Computed values

With DFT (r2SCAN), we obtain for Sc2CuO4 in P4/ncc (remark: not the ground state) a largest atomic spin magnetic moment of 0.601 μ_B. Calculations on CrBr2Cl in P1 with DD-r²SCANH yield a largest atomic spin magnetic moment of 3.071 μ_B. With DFT-PBEsol, we obtain for AcCuTeO6 in P312 (+1.2% shear strain between [11-20] and [0001]) a largest atomic spin magnetic moment of 0.930 μ_B, a ΔE vs. the undeformed cell of 0.359 meV atom⁻¹ and a shear stress component of 0.698 GPa. Calculations on MgNiO2 in I41/amd with OFR2 (remark: not the ground state) yield a largest atomic spin magnetic moment of 1.616 μ_B. With HISS, we obtain for β-Co2As2O7 in C2/m (at 15 GPa) a largest atomic spin magnetic moment of 2.700 μ_B. Calculations on Sr2K2NiO2S2 in I4/mmm with HISS yield a largest atomic spin magnetic moment of 1.774 μ_B. With hybrid DFT (HSE06), we obtain for CsErS2 in R-3m (+2.4% biaxial strain in the (0001) plane, other dimensions held) (remark: doubtful: the run may have ended in a false, metastable or unconverged electronic or spin state) a largest atomic spin magnetic moment of 2.910 μ_B. With LAK, we obtain for NiPtO3 in R-3 a largest atomic spin magnetic moment of 1.650 μ_B. With r²SCAN+rVV10, we obtain for ordered FrMnBr0.5Cl2.5 in Amm2 (+0.8% uniaxial strain along [100]) (remark: not the ground state) a largest atomic spin magnetic moment of 4.548 μ_B, a ΔE vs. the undeformed cell of 0.312 meV atom⁻¹ and a uniaxial stress (tension positive) of 0.408 GPa. Calculations on Ruddlesden-Popper Sr3Fe2O6 in I4/mmm (+4.5% shear strain between [001] and [110]) with hybrid DFT (HSE06) (remark: not the ground state) yield a largest atomic spin magnetic moment of 3.982 μ_B, a ΔE vs. the undeformed cell of 4.886 meV atom⁻¹ and a shear stress component of 2.502 GPa. With PBEsol0, we obtain for InMnGaF6 in P312 (-3% biaxial strain in the (0001) plane) a largest atomic spin magnetic moment of 4.421 μ_B, a ΔE vs. the undeformed cell of 8.970 meV atom⁻¹ and a ⟨σ∥⟩ (tension positive) of -2.908 GPa. Calculations on VGaF6 in R-3 with DFT (LDA) (remark: doubtful: it relaxed to a cell whose proportions differ from the given one's by over 8%) yield a largest atomic spin magnetic moment of 1.798 μ_B. Calculations on CdMnCr4Se8 in F-43m with mBEEF yield a largest atomic spin magnetic moment of 4.398 μ_B. With DFT-PBEsol, we obtain for BaMnSO in P21/m (on the lattice of BaCoSO) (remark: doubtful: two programs disagree under PBEsol) a largest atomic spin magnetic moment of 3.330 μ_B. Calculations on RbNiPF6 in P3 with DFT (r2SCAN) yield a largest atomic spin magnetic moment of 1.670 μ_B. With WC, we obtain for BaMnWO6 in P312 (+2% uniaxial strain along [11-20], other dimensions held) a largest atomic spin magnetic moment of 2.661 μ_B. Calculations on Cu2MnSiSe4 in I-42m with DFT (LDA) yield a largest atomic spin magnetic moment of 4.077 μ_B. Calculations on La6IrO12 in R-3 (+0.8% uniaxial strain along [0001]) with DFT-PBEsol yield a largest atomic spin magnetic moment of 1.297 μ_B, a ΔE vs. the undeformed cell of 0.479 meV atom⁻¹ and a uniaxial stress (tension positive) of 1.227 GPa. With mBEEF, we obtain for Cs2KMoF6 in Fm-3m a largest atomic spin magnetic moment of 2.607 μ_B. With hybrid DFT (HSE06), we obtain for Eu4Sb2O in I4/mmm a largest atomic spin magnetic moment of 6.896 μ_B. With HSE06+D3(BJ), we obtain for CeHCl2 in P63/mmc a largest atomic spin magnetic moment of 0.915 μ_B. With hybrid DFT (HSE06), we obtain for SrCuO6I in P312 (+1.5% uniaxial strain along [1-100]) a largest atomic spin magnetic moment of 1.092 μ_B. With MS1, we obtain for FeTiF6 in P-1 (remark: not the ground state) a largest atomic spin magnetic moment of 3.766 μ_B. With r²SCAN0, we obtain for K2MnCl5Br in I4mm a largest atomic spin magnetic moment of 3.393 μ_B. With DFT-PBEsol, we obtain for Mg3Mn3Se4Te2 in P3m1 (remark: not the ground state) a largest atomic spin magnetic moment of 4.359 μ_B. Calculations on AlFeB2O6 in R-3 with DFT (r2SCAN) (remark: not the ground state) yield a largest atomic spin magnetic moment of 4.142 μ_B. With DFT (r2SCAN), we obtain for ZnCoP2O7 in P1 a largest atomic spin magnetic moment of 2.633 μ_B. Calculations on NaGdSe2 in R-3m (-0.8% biaxial strain in the (0001) plane) with mTASK yield a largest atomic spin magnetic moment of 6.804 μ_B. With vdW-DF-cx, we obtain for CaCoOS in Cmc21 a largest atomic spin magnetic moment of 2.088 μ_B. Measurements on CaCoOS (P63mc) find an ordered moment of 2.72 μB (for Co, 8 K, neutron powder diffraction). Calculations on AuCrO2 in Cmcm with DD-r²SCANH yield a largest atomic spin magnetic moment of 2.552 μ_B. Calculations on HfCrSi2C4 in P3m1 with DFT (r2SCAN) yield a largest atomic spin magnetic moment of 1.941 μ_B. With DFT (r2SCAN), we obtain for ordered CuSn0.5Si0.5O3 in Pmm2 (+0.75% shear strain between [100] and [010]) (remark: not the ground state; doubtful: it relaxed to a cell whose proportions differ from the given one's by over 8%) a largest atomic spin magnetic moment of 0.705 μ_B, a ΔE vs. the undeformed cell of 0.046 meV atom⁻¹ and a shear stress component of 0.162 GPa.